DFT results

| Crystal | Space group | System | measured | Theory | Calculated Eg [eV] |
|---|---|---|---|---|---|
| Fe4TiSi3 | P4/mmm | +2% biaxial strain in the (001) plane, other dimensions held | - | TPSS | 0.0 |
| SnAu2SbBi2 | Cm | at 4 GPa | - | optPBE-vdW | 0.0 |
| BaMgIn₃ | No. 119 | uniaxial [100] strain of +1.5% | - | HSE06 | 0.0 |
| Cs₂NaScCl₆ double perovskite | No. 225 | in the unit cell of Cs₂NaTbCl₆ | - | r2SCANh | 5.2 |
| Al₄NP₂As | No. 156 | - | - | WC | 0.0 |
| AcCd₂BiO₆ | No. 146 | -1.2% (0001) biaxial strain | - | r²SCAN | 1.2 |
| Ni8As2P | C2/m | +1.6% biaxial strain in the (001) plane | - | HSE06 | 0.0 |
| Rh₂NiAl₄ | No. 166 | -1.5% (0001) biaxial strain | - | HSE06 | 0.0 |
| B-Ta₂O₅ | - | -4.5% [100] uniaxial strain, lateral dimensions fixed | unstrained Ta2O5 (Amm2): band gap = 4.0 eV (powder, diffuse reflectance) | HSE06 | 4.9 |
| CaAg₂Se₂ | No. 164 | - | - | revM06 | 3.1 |
| AgAlS₂ | No. 115 | - | AgAlS2 (I-42d): band gap = 3.13 eV (single crystal, room-temperature gap) | TASK | 3.2 |
| B5N4P | I-4m2 | - | - | HSE06 | 1.4 |
| As4S3Te3 | Cm | on the lattice of Sb4S3Te3 | - | LDA | 0.2 |
| C₁₀H₆Te₂ | No. 2 | -1.2% (001) biaxial strain | - | HSE06+D3 | 2.7 |
| Ca₂Ga₂O₅ | No. 46 | (001) in-plane biaxial strain of +2%, no out-of-plane cell relaxation | - | HSE06 | 3.6 |
| Sr₂Ga₂Bi | No. 65 | - | - | PBEsol | 0.0 |
| Rh₇Ag | No. 225 | - | - | LDA+SOC | 0.0 |
| pyrochlore In₂Ge₂O₇ | - | uniaxial [110] strain of +2.4% | unstrained In2Ge2O7 (C2/m): band gap = 4.43 eV | r²SCAN | 1.9 |
| As₂Te₅ | No. 12 | -1% (100) biaxial strain | - | SOGGA | 0.0 |
| Cu2CoAl4 | P4/mmm | - | - | HSE06 | 0.0 |
| Fe₄PtPdNi₂ | No. 65 | P = 10 GPa | - | MVS | 0.0 |
| WTiSiC3 | P3m1 | - | - | HSE06 | 0.0 |
| B20 CrGe | P213 | +1.5% uniaxial strain along [111] | - | HSE06 | 0.0 |
| In3AuSb4 | P4/mmm | - | - | HSE06 | 0.0 |
| AuAgGe₄P₄ | No. 13 | - | - | N12-SX | 0.0 |
| InAl₅P₂As₄ | No. 156 | - | - | HSE06 | 1.4 |
| IrNi₃Cu₂ | No. 164 | - | - | HSEsol | 0.0 |
| BaCu₂S₂ | No. 139 | uniaxial [110] strain of +0.75% | unstrained BaCu2S2 (phase not stated): band gap = 2.3 eV | GLLB-SC | 2.0 |
| Fe₇InN₂ | No. 225 | - | - | HSE06 | 0.0 |
| SnCd₂S₂Se | No. 107 | +1.5% (110) biaxial strain | - | HSE06 | 0.0 |
| YScO3 | Pnma | -3% uniaxial strain along [001], other dimensions held | YScO3 (phase not stated): band gap = 5.8 eV (film, co-sputtered on Ge) | GW (G0W0@r2SCAN) | 6.9 |
| CuSn | No. 191 | - | - | PBEsol | 0.0 |